{"compound": "beryllium oxide (BeO)", "space_group": "P4₂/mnm, No. 136", "method": "r²SCAN", "density [g/cm³]": 2.91, "energy above competing phases [meV/atom]": 15, "cohesive energy [eV/atom]": 6.26, "experimental value": "density 2.69 g/cm³ (β, tetragonal, theoretical density, high-temperature phase); BeO (P63mc): cohesive energy 1172 kJ/mol (heats of formation)"}
{"compound": "Cs₂TaVN₄", "space_group": "F4̄3m, No. 216", "method": "r²SCAN", "shear modulus [GPa]": 42, "Young's modulus [GPa]": 113}
{"compound": "iron diselenide (FeSe₂)", "space_group": "P2₁/c, No. 14", "method": "r2SCAN+rVV10", "formation energy [eV/atom]": -0.32, "experimental value": "FeSe2 (Pnnm): formation enthalpy -108.7 kJ/mol (powder, 298.15 K, assessed thermochemical data)"}
{"compound": "CdIn4As4Se", "space_group": "R3m", "method": "G0W0@r2SCAN (with r2SCAN's spin-orbit coupling added)", "computed least direct gap by G0W0 with spin-orbit coupling [eV]": 0.24, "computed excess of the least direct gap over the band gap by G0W0 with spin-orbit coupling [eV]": 0.00}
{"compound": "hafnium silicate (HfSiO₄)", "space_group": "I4₁/amd, No. 141", "method": "r²SCAN", "density [g/cm³]": 6.97, "cohesive energy [eV/atom]": 7.19, "experimental value": "density 7 g/cm³ (hafnon, zircon type)"}
{"compound": "Ba9Sc2Hf6O23F2", "space_group": "I4/mmm", "method": "r²SCAN", "net magnetic moment [μB/atom]": 0.00}
{"compound": "W₁₆Mo₁₅Ga", "space_group": "Immm, No. 71", "method": "r²SCAN", "shear modulus [GPa]": 138, "Young's modulus [GPa]": 357}
{"compound": "SrCaGe", "space_group": "Pnma, No. 62", "method": "r2SCAN+rVV10", "net magnetic moment [μB/atom]": 0.00}
{"compound": "KV₅O₈", "space_group": "C2/m, No. 12", "method": "r²SCAN", "remark": "the magnetic order is undecided", "net magnetic moment [μB/atom]": 0.33}
{"compound": "GeS2", "space_group": "I-42d", "method": "r²SCAN", "formation energy [eV/atom]": -0.39, "experimental value": "GeS2 (phase not stated): formation enthalpy -125.4 kJ/mol (298 K)"}
{"compound": "LiAl5Te8", "space_group": "C2", "method": "HSE06", "computed band gap [eV]": 1.88}
{"compound": "LiZr₂N₃", "space_group": "Immm, No. 71", "method": "r²SCAN", "volume [Å³/atom]": 11.7}
{"compound": "Ba₃Sc₁₀Ru₈", "space_group": "P4/mmm, No. 123", "method": "r²SCAN", "volume [Å³/atom]": 25.6}
{"compound": "Zn₉O₈(OH)F", "space_group": "Cm, No. 8", "method": "HSE06+D3", "net magnetic moment [μB/atom]": 0.00}
{"compound": "LiGeS₂", "space_group": "P1̄, No. 2", "method": "HSE06", "volume [Å³/atom]": 21.6}
{"compound": "HfZrNi2", "space_group": "Pmma", "method": "r2SCAN, from the Fermi surface", "mean plasma frequency [eV]": 3.62}
{"compound": "Cu₂MgSiTe₄", "space_group": "I4̄2m, No. 121", "method": "the study of doping limits (r2SCAN, against HSE06's band edges)", "p-type doping limit above the valence-band top [eV]": -0.05, "n-type doping limit below the conduction-band bottom [eV]": 0.96}
{"compound": "Sr₃Ag₂As₃", "space_group": "Immm, No. 71", "method": "r²SCAN", "bulk modulus [GPa]": 50}
{"compound": "Li8Ge2TeSe7", "space_group": "P21/m", "method": "HSE06", "computed least direct gap [eV]": 2.37, "computed band gap with spin-orbit coupling [eV]": 2.18}
{"compound": "TlLa₂SbO₆", "space_group": "P2₁/c, No. 14", "system": "(011) surface", "method": "G0W0@r2SCAN, with the vacuum from r2SCAN", "ionisation energy by G0W0 at the most stable face [eV]": 5.84, "electron affinity by G0W0 [eV]": 1.10}
{"compound": "Ca₃₃Mn₄GeO₃₈", "space_group": "R3, No. 146", "method": "r2SCANh", "computed band gap with spin-orbit coupling [eV]": 3.43, "density [g/cm³]": 3.61, "energy above competing phases [meV/atom]": 42}
{"compound": "RbY₂BiTe₂", "space_group": "P3̄m1, No. 164", "system": "(011̄3) surface", "method": "r2SCAN+rVV10", "surface energy [J/m2]": 0.49}
{"compound": "Nb₂Co₂AlSb", "space_group": "P4̄m2, No. 115", "system": "(112) surface, no spin", "method": "r²SCAN", "work function [eV]": 4.22}
{"compound": "KNaGa₂O₄", "space_group": "C222₁, No. 20", "method": "HSE06", "computed least direct gap [eV]": 4.56, "computed band gap with spin-orbit coupling [eV]": 4.56, "density [g/cm³]": 3.75, "energy above competing phases [meV/atom]": 35}
{"compound": "YMnGe", "space_group": "P4/nmm, No. 129", "system": "(001) surface, slab: large", "method": "r²SCAN", "adsorption energy of H by r2SCAN [eV]": -0.68, "adsorption energy of N by r2SCAN [eV]": -1.00, "adsorption energy of H less that of N by r2SCAN [eV]": 0.31}
{"compound": "PrPdGa2", "space_group": "Cmcm", "method": "r²SCAN", "volume [Å³/atom]": 19.7}
{"compound": "copper aluminum diselenide (CuAlSe₂)", "space_group": "Pmc2₁, No. 26", "method": "r2SCAN+rVV10", "bulk modulus [GPa]": 74, "experimental value": "CuAlSe2 (chalcopyrite, I-42d): bulk modulus 84 GPa"}
{"compound": "Ba11Ca6MgB12N24", "space_group": "Cm", "system": "(20-1) surface", "method": "r2SCAN+rVV10", "surface energy [J/m2]": 0.97}
{"compound": "Bi₂ThHfO₇", "space_group": "Cmcm, No. 63", "method": "PBEsol", "formation energy [eV/atom]": -2.56}
{"compound": "Sr4NiPd3B4N4", "space_group": "P-42m", "system": "temperature: 900, phases: crystal", "method": "r²SCAN", "volume of the crystal at 900 K, by ab initio dynamics [Å³ per atom]": 15.03}
{"compound": "Rb₂SnTe₅", "space_group": "I4/mcm, No. 140", "method": "r2SCAN+rVV10", "bulk modulus [GPa]": 20}
{"compound": "Pt3Ge", "space_group": "I4/mcm", "method": "r²SCAN", "formation energy [eV/atom]": -0.31}